Simulation summary

At the MACE-MPA-0 (machine-learned potential) level, Sr2NbTiO6 (space group P4/mmm) shows a minimum optical phonon frequency ω_min at the Γ point (imaginary modes negative) of 72.72 cm-1. At the PET-OMat-S+D3(BJ) (machine-learned potential) level, wurtzite zinc monoxide (space group P6_3mc, hexagonal) shows a V/N of 12.1 Å3/atom. In experiments on ZnO (P63mc), the volume is 11.90 Å³/atom (293 K, diffraction). According to MACE-MPA-0 (machine-learned potential), Ba2TiMnSb4 (space group I-4m2) (+2.25% shear strain between [110] and [001]) has an E_strain of -0.065 meV per atom and a shearing stress of 0.436 GPa. According to PBE+D3(BJ), W2Sn2SSe7 (space group P3m1) has a calculated bandgap energy of 0.00 eV. At the GGA-PBE level, rock-salt calcia (space group Fm-3m, cubic) shows a Hill-averaged Poisson ratio of 0.211, a longitudinal wave speed cL in a polycrystal of 8.067 km/s, a shear sound speed (polycrystalline) of 4.880 km/s and an elastic-constant Debye temperature TD of 664.3 K. Experiment gives CaO (Fm-3m) a Poisson's ratio of 0.21 (polycrystal, 298 K), a longitudinal speed of sound of 7.945 km/s (lime, polycrystal, 298 K, 98% dense, ultrasonic interferometry), a transverse speed of sound of 4.928 km/s (rock salt, 298 K, Hill average of single-crystal constants, pulse ultrasonics) and a Debye temperature of 654 K (lime, polycrystal, 298 K, from elastic constants, 98% dense). At the GGA-PBEsol level, tetragonal TiTaO4 (space group I-4m2, tetragonal) (12 GPa) shows a V/N of 10.9 Å3/atom. According to DFT-LDA, trigonal CoPtCu (space group P3m1, trigonal) ((0001) plane strained biaxially by -0.8%) has an electronic DOS in a window of about ±0.2 eV centered on the Fermi energy of 0.925 states/eV per atom, an average Fermi velocity of 3.722 10⁵ m/s, a near-EF spin polarization of -61.51 % and a maximum spin magnetic moment on a single atom of 1.669 μ_B. At the r²SCAN level, Ag6InSn (space group Pmm2) (+0.5% biaxial strain in the (100) plane) shows a longest Ag bond length in the first coordination shell of 3.105 angstrom. At the r²SCAN level, rock-salt lead sulphide (1.5 GPa) (remark: without LO-TO splitting) shows a top zone-centre optical mode of 69 cm-1. In experiments on PbS (Fm-3m) at ambient pressure, the highest zone-centre phonon is 65 cm⁻¹ (at 300 K). At the r²SCAN+rVV10+SOC level, Ni3Sb2PCl (space group C2) shows an electronic DOS in a window of about ±0.4 eV centered on the Fermi energy of 0.484 states/eV per atom. At the r²SCAN+D4 level, trigonal In3GaTeSe3 (space group P3m1, trigonal) ((0001) plane strained biaxially by +2.4%) (remark: doubtful: the gap is so narrow that the bands may be crossed or inverted) shows a calculated direct band gap of 0.166 eV. At the GGA-PBE level, orthorhombic MnV2Cr3C8 (space group Pmm2, orthorhombic) shows a cell length a of 2.518 angstrom, a cell parameter along the b axis of 3.875 angstrom and a length of lattice vector c of 13.60 angstrom. At the DFT-LDA level, trigonal WSn2S6 (space group P-3m1, trigonal) shows an electronic DOS in a window of about ±0.2 eV centered on the Fermi energy of 0.170 states/eV per atom. At the r²SCAN level, AlBAs2 (space group I212121) (-2% uniaxial strain along [001]) shows an electron effective mass m* of 0.35 mₑ. According to GGA-PBEsol, anatase titanium(IV) oxide (space group I4_1/amd, tetragonal) has a mean electronic dielectric constant ε∞ of 6.727, a polarization-averaged long-wavelength refractive index of 2.594 and a ne − no of -0.107. Experimentally, it has an electronic permittivity of 6.25 (anatase, single crystal, from square of refractive index), a refractive index of 2.6 (anatase, at 589 nm, natural mineral) and a size of the birefringence of 0.073 (anatase, at 589 nm). According to GGA-PBEsol, hexagonal KCo2Al9 (space group P6/mmm, hexagonal) has a ρ_calc of 3.166 g/cm³, an average nearest-neighbor distance ⟨dNN⟩ of 2.509 angstrom, a cell length a of 7.957 angstrom, a length of lattice vector c of 3.824 angstrom and a mean first-shell distance at the Al site of 2.739 angstrom. According to PET-OMAD-S (machine-learned potential), monoclinic SbGaAs2 (space group Pm, monoclinic) has an incompressibility of 27 GPa. At the PET-OMat-S (machine-learned potential) level, orthorhombic MnFe3Ge8 (space group C222, orthorhombic) (under uniaxial strain of +2% in the [010] direction) shows a V/N of 14.8 Å3/atom. At the GGA-PBE level, cubic IrCo3 (space group Pm-3m, cubic) shows an electronic DOS in a window of about ±0.2 eV centered on the Fermi energy of 1.492 states/eV per atom, an average Fermi velocity of 2.948 10⁵ m/s, a near-EF spin polarization of -32.32 % and a maximum spin magnetic moment on a single atom of 1.603 μ_B. At the GGA-PBE level, a sheet of V2O5 (+3% uniaxial strain along a shortest lattice vector, other dimensions held) shows a calculated bandgap energy of 2.01 eV. According to PBEsol+D3, orthorhombic H2O (dihydrogen monoxide) (space group Cmc2_1, orthorhombic) has a calculated direct band gap of 6.288 eV. In experiments on H2O (ice, P63/mmc), the optical gap is 7.4 eV (ultraviolet absorption edge). At the GGA-PBEsol level, tetragonal InNaO (space group P4/mmm, tetragonal) shows a ρ_calc of 5.128 g/cm³, an average nearest-neighbor distance ⟨dNN⟩ of 2.271 angstrom, a cell length a of 3.347 angstrom, a length of lattice vector c of 4.445 angstrom and a ⟨d⟩ from the Na site to its 2 NNs of 2.367 angstrom. At the GGA-PBEsol level, hexagonal GdAu2 (space group P6/mmm, hexagonal) (3 GPa) shows a cell length a of 4.674 angstrom, a length of lattice vector c of 3.238 angstrom, a ρ_calc of 14.94 g/cm³, an average nearest-neighbor distance ⟨dNN⟩ of 2.848 angstrom and a ⟨d⟩ from the Gd site to its 14 NNs of 3.160 angstrom. At the GGA-PBE level, hexagonal SiPb (space group P6_3/mmc, hexagonal) shows an E_form of 0.58 eV atom⁻¹.